First-principles data

compound, space group, system, functional, remark, calculated band gap [eV], experiment
ordered YSc₀.₅Ga₀.₅N₂, "Cm, No. 8", -, HSEsol, -, 1.75, -
BeSc₂P₂Se, "P6̄m2, No. 187", -, HSE06, -, 1.31, -
NbP, "I4₁md, No. 109", -0.8% (001) biaxial strain, HSE06, "doubtful: the step to a band edge, which was taken from another method's bands, may not hold here", 0.00, "unstrained NbP (I41md): band gap = 0 eV (a metal, no gap)"
kesterite MgCu₂SnS₄, -, -, PBEsol, -, 0.34, "MgCu2SnS4 (I-4): band gap = 1.55 eV (film, optical absorption)"
GeBi2Te4, -, "sheet, -1.6% biaxial strain in its plane", HSE06@PBE, -, 0.95, -
Hf3Ti2Ga3, P63/mcm, +1.2% biaxial strain in the (0001) plane, LDA, -, 0.00, -
CuSnO₂, "P4mm, No. 99", +0.5% (001) biaxial strain, rev-vdW-DF2, -, 0.00, -
vacancy-ordered double perovskite Cs₂SnCl₆, -, 2 GPa, GW (G0W0@PBE), -, 4.90, "Cs2SnCl6 (vacancy-ordered double perovskite, Fm-3m) at ambient pressure: band gap = 3.9 eV"
ZrGeSi₂O₈, "P3m1, No. 156", same cell size and shape as TiGeSi₂O₈, HSE06, -, 5.97, -
GeZrO₄, "Cmmm, No. 65", -, PBE0@PBE, -, 3.98, -
Ca₃SnS, "Pm3̄m, No. 221", -, PBE, doubtful: the gap is so narrow that the bands may be crossed or inverted, 0.02, -
ordered SrHf₀.₅Zr₀.₅O₃, "Pmm2, No. 25", -, PBE, -, 3.63, -
Ge₂Y₂Te₅, "P3̄m1, No. 164", -, PBE0@PBE, -, 1.90, -
SnI₄, "P2/c, No. 13", -, PBE0, -, 1.65, "SnI4 (Pa-3): optical gap = 2.6 eV (film, UV-vis absorption)"
ZrPdSe4, P2/m, on the lattice of ZrPdTe4, revTPSS, -, 0.00, -
Sn₆S, "P3̄1c, No. 163", -1% (0001) biaxial strain, rev-vdW-DF2, -, 0.00, -